Compound; Theory; Cell volume per atom [Å3/atom]; expt.
B2 GdRh; DFT (PBEsol); 19.8; volume = 20.27 Å³/atom (diffraction)